Calculated properties

[PBE+D3(BJ)] ordered GaP0.5As0.5 (space group P3m1): calculated band-gap energy = 0.85 eV [lab value: GaP0.5As0.5 (alloy, F-43m): band gap 2.0 eV (300 K)]
[PBE+D3(BJ)] SnGeSSe3 (space group P3m1), biaxial ε∥ = -1.6%, (0001) plane: cell volume per atom = 22.8 A^3/atom
[DFT-r2SCAN] BaSe3 (space group P-42_1m), biaxial ε∥ = +1.5%, (001) plane: calculated band-gap energy = 1.29 eV [lab value: unstrained BaSe3 (P-421m): band gap 1.6 eV (powder, optical absorption edge)]
[PET-OMat-S (machine-learned potential)] CuAu-ordered CuInSe2, under biaxial strain of +2% in the (001) plane, other dimensions fixed (remark: without LO-TO splitting): highest Γ-point phonon frequency = 185 1/cm [lab value: unstrained CuInSe2 (I-42d): highest zone-centre phonon 212 cm⁻¹ (unpolarised far-infrared reflectivity)]
[PET-MAD-S 1.6+D3(BJ) (machine-learned potential)] Sn2SiGeO8 (space group Pmmm), +0.5% [100] uniaxial strain: strain energy = 0.299 meV atom⁻¹, uniaxial tensile stress (negative in compression) = 1.847 GPa
[DFT-HSE06] 4H-BaRuO3 (space group P6_3/mmc): calculated band-gap energy = 0.00 eV
[DFT-r2SCAN] ZrVSiN (space group R3m): formation energy from the elements = -0.85 eV per atom
[r2SCAN+rVV10] WO3 (space group P4/nmm): formation energy from the elements = -2.27 eV per atom [lab value: WO3 (yellow, P21/c): formation enthalpy -200.8 kcal/mol (298 K)]